DFT results

Formula & Symmetry & System & Theory & Remark & Result & experiment \\
\hline
SrAgGa₃ & Fmm2 & - & HISS & - & near-Fermi-level density of states (DOS, window half-width ≈ 0.4 eV) 0.296 states/eV per atom & - \\
PtCuS₂ & Pmna & - & DFT-LDA & doubtful: it includes the strain energy of another functional's geometry & E_form -0.38 eV per atom & - \\
WAl & Pm-3m & - & MS1 & - & near-Fermi-level density of states (DOS, window half-width ≈ 0.4 eV) 1.070 states/eV per atom; unscreened plasma energy averaged over polarisation directions 7.774 eV; orientation-averaged ρλ product 5.064 10⁻¹⁶ Ω m²; energy relative to the P4/nmm phase 447.4 meV atom⁻¹ & - \\
Mn₄BC & I422 & - & DFT (PBEsol) & - & near-Fermi-level density of states (DOS, window half-width ≈ 0.4 eV) 1.133 states/eV per atom; highest Γ-point phonon frequency of the simulation cell 643.2 cm^-1 & - \\
Nb2Ti2GeSi & P4mm & - & DFT (r2SCAN) & - & softest optical mode frequency at q = 0 (negative if unstable) 104.2 cm^-1 & - \\
BaTa2O6 & C2/m & - & SevenNet-l3i5 (machine-learned potential) & - & bulk modulus B 89 GPa & - \\
tetragonal LaNbO₄ & - & -3% uniaxial strain along [001] & HISS+SOC & - & calculated bandgap energy 6.47 eV & LaNbO4 (C2/c): optical gap = 4.35 eV (from a fit that allows for excitons, at an unstated temperature, by diffuse reflectance, on a powder) \\
fluorite-type PtGa₂ & - & +2% uniaxial strain along [001], other dimensions held & DFT (r2SCAN) & without LO-TO splitting & ω_max(Γ) 162 cm^-1 & - \\